PET-MAD-S 1.6+D3(BJ) (machine-learned potential) predicts that rhombohedral ordered Hf0.5Zr0.5NiSn (R3m) (uniaxially strained by +2% along [0001]) has a mean atomic volume of 18.7 Å^3/atom.
DFT (PBE) gives cubic Y4PSe3 (Pm-3m) a mean atomic volume of 23.6 Å^3/atom.
DFT (PBEsol) gives trigonal ordered InP0.5As0.5 (P3m1) (P3m1-ordered, unlike-pair fraction 17%) a mean atomic volume of 26.7 Å^3/atom.
MACE-MPA-0 (machine-learned potential) predicts that HfFeCoNi (Pmm2) has a mean atomic volume of 13.8 Å^3/atom.
PET-MAD-S 1.6+D3(BJ) (machine-learned potential) predicts that tetragonal barium tin titanium oxide (Ba2SnTiO6) (P4/mmm) (at 2 GPa) has a mean atomic volume of 13.2 Å^3/atom.
MACE-MPA-0 (machine-learned potential) gives hexagonal nickel germanide (Ni2Ge) (P63/mmc) a mean atomic volume of 11.9 Å^3/atom.
DFT (PBEsol) gives Cs3Ti2CrF12 (Amm2) a mean atomic volume of 17.7 Å^3/atom.
PET-MAD-S 1.6 (machine-learned potential) gives Y3ScAl2N6 (Pmmm) a mean atomic volume of 12.4 Å^3/atom.
GFN1-xTB (tight binding) predicts that monoclinic ordered WS1.75Se0.25 (Cm) has a mean atomic volume of 17.3 Å^3/atom.
r2SCAN meta-GGA gives orthorhombic lead zirconium titanium oxide (Pb3Zr2TiO9) (Amm2) a mean atomic volume of 14.0 Å^3/atom.
PET-OMat-S (machine-learned potential) predicts that tetragonal potassium lanthanum titanium oxide (KLaTi2O6) (P4/mmm) ((100) plane strained biaxially by +1.5%) has a mean atomic volume of 12.5 Å^3/atom.
DFT (PBEsol) gives orthorhombic MnPtNi2 intermetallic (Pmm2) ((001) plane strained biaxially by -1%) a mean atomic volume of 12.2 Å^3/atom.
PET-OMat-S (machine-learned potential) predicts that monoclinic titanium tungsten nickel silicide (Ti2WNiSi4) (Pm) has a mean atomic volume of 14.0 Å^3/atom.
PET-MAD-S 1.6+D3(BJ) (machine-learned potential) predicts that orthorhombic ordered CdBeS1.5Se0.5 (Pmm2) has a mean atomic volume of 19.7 Å^3/atom.
EAM (force field) predicts that orthorhombic Fe4Co2PtNi intermetallic (Amm2) (uniaxially strained by -2.4% along [100]) (remark: doubtful: it relaxed to a cell whose proportions differ from the given one's by over 8%) has a mean atomic volume of 11.4 Å^3/atom.
EAM (force field) gives orthorhombic Fe5Co2 intermetallic (Fmmm) a mean atomic volume of 11.5 Å^3/atom.
Experiment gives unstrained MnLiCs2C6N6 (Fm-3m) a volume of 18.96 Å³/atom (diffraction). DFT (PBE) gives cubic MnLiCs2C6N6 (Fm-3m) (uniaxially strained by -1% along [110]) a mean atomic volume of 19.2 Å^3/atom.
PET-OMAD-S (machine-learned potential) predicts that rhombohedral indium gallium antimonide (In6GaSb7) (R3m) ((0001) plane strained biaxially by +0.8%) has a mean atomic volume of 34.1 Å^3/atom.
GFN1-xTB (tight binding) predicts that tetragonal ordered PbS0.2Te0.8 (I4/mmm) ((001) plane strained biaxially by +1.5%) has a mean atomic volume of 29.6 Å^3/atom.
When NbLiO2 (P63/mmc) is measured, the volume is 9.66 Å³/atom (diffraction). MACE-MPA-0 (machine-learned potential) predicts that lithium niobite (NbLiO2) has a mean atomic volume of 10.2 Å^3/atom.
DFT (PBEsol) predicts that orthorhombic ordered AuGaSe0.5Te1.5 (Fmm2) has a mean atomic volume of 23.4 Å^3/atom.
As measured, InN (P63mc) has a volume of 15.39 Å³/atom (diffraction). PET-MAD-S 1.6 (machine-learned potential) gives wurtzite InN (P63mc) a mean atomic volume of 15.5 Å^3/atom.
DFT (PBE) predicts that cubic perovskite NiKF3 (Pm-3m) (uniaxially strained by -2.4% along [110]) has a mean atomic volume of 13.2 Å^3/atom.
SevenNet-l3i5 (machine-learned potential) gives trigonal Al6PAs5 (P3m1) a mean atomic volume of 23.0 Å^3/atom.